Calculated properties

| Compound | Symmetry | Case | Functional | Remark | Result | experiment |
|---|---|---|---|---|---|---|
| SrMn3O4 (strontium manganese oxide) | Cmmm | - | MACE-MPA-0 (machine-learned potential) | without LO-TO splitting | highest zone-center phonon frequency 497 cm⁻¹ | - |
| V-Ni-Al compound VNi2Al | Fm-3m | - | DFT (LDA) | - | volume 11.4 Å³ per atom | - |
| Ti3NiS6 (titanium nickel sulfide) | R-3 | - | AM05 | - | density of states within about 0.2 eV of the Fermi level 0.355 states/eV per atom | - |
| TaFe2P2 | P-3m1 | - | SevenNet-l3i5 (machine-learned potential) | - | volume 13.4 Å³ per atom | - |
| K2SrTa2O7 (potassium strontium tantalum oxide) | I4/mmm | - | hybrid DFT (HSE06) | - | mean electron effective mass 0.44 electron masses | - |
| AlIn3N3As | Pm | - | r2SCAN+rVV10 | - | formation energy -0.31 eV per atom | - |
| C4Cl6 | C2/m | at 6 gigapascals | rVV10 | doubtful: two programs disagree under rVV10 | mean electron effective mass 1.63 electron masses | - |
| SrCu2GeO4 | P3221 | - | MACE-MPA-0+D3(BJ) (machine-learned potential) | - | elastic constant C44 39.31 GPa; Poisson's ratio (Hill average) 0.301; longitudinal speed of sound in a polycrystal 4.604 km/s; transverse speed of sound in a polycrystal 2.458 km/s; elastic Debye temperature 349.1 K | - |
| Li2O | Pnma | -1.5% uniaxial strain along [001] | DFT-PBEsol | - | hole mass (harmonic mean over directions) 1.507 m_e; energy relative to the unstrained cell 0.989 meV/atom; uniaxial stress, positive in tension -2.089 GPa | - |
| α-As2Te3 | C2/m | - | r2SCAN+D3(BJ) | - | volume 29.0 Å³ per atom | volume = 28.47 Å³/atom (diffraction) |
| Sr2RhAl | R3m | - | N12 | - | density of states within about 0.2 eV of the Fermi level 0.711 states/eV per atom; mean Fermi velocity 3.931 10⁵ m/s | - |
| Fe5Ge (iron germanide) | P-3m1 | magnetic ordering: ferromagnetic | DFT (r2SCAN) | - | computed band gap 0.00 eV | - |
| Li-Rh-Ga compound Li2RhGa | F-43m | -2.4% (001) biaxial strain | HSE12s | - | computed band gap 0.00 eV | - |
| Fe-Pt compound Fe7Pt | Cmmm | -2% (010) biaxial strain | DFT-PBEsol | - | lattice constant a 2.795 Å; lattice constant b 4.199 Å; lattice constant c 15.58 Å; density 10.64 g/cm³; mean distance to the nearest neighbour 2.363 Å; shortest distance from Fe to its first shell of neighbours 2.339 Å | - |
| Ca3Ta2O3S4 | P63 | - | optB86b-vdW | - | computed band gap 0.00 eV | - |
| Cs4PtO4 | C2/m | +3% biaxial strain in the (001) plane, other dimensions held | DFT-PBEsol | - | computed band gap 0.00 eV | - |